DFT results

We ran r²SCAN on LuPtP in P-6m2 and found that its volume is 18 Å³ per atom.
When BeZn15Ge16P32 in I-4 is calculated with r²SCAN, the volume is 20 Å³ per atom.
When RaPd2P4 in I4/mmm is calculated with r²SCAN, the volume is 20 Å³ per atom.
We ran r²SCAN on Al3BC in P63cm and found that its volume is 12 Å³ per atom.
When Mg2CdTeSe2 in Imm2 is calculated with r2SCAN+rVV10, the volume is 29 Å³ per atom.
Measurements on RhGe (Pnma) find a volume of 15.01 Å³/atom (diffraction). When orthorhombic RhGe is calculated with r²SCAN, the volume is 15 Å³ per atom.
We ran r²SCAN on Rb2ZnAlF7 in Imma and found that its volume is 14 Å³ per atom.
When Cd2Ge2AsP3 in C2 is calculated with r²SCAN, the volume is 23 Å³ per atom.
We ran r²SCAN on Mn2Ni in Pnma and found that its volume is 13 Å³ per atom.
We ran r²SCAN on V6FeNi in Pm-3 and found that its volume is 12 Å³ per atom.
When ZnS2O6F2 in P-3 is calculated with r²SCAN, the volume is 14 Å³ per atom.
We ran r²SCAN on CdZnSe2 in P-4m2 and found that its volume is 26 Å³ per atom.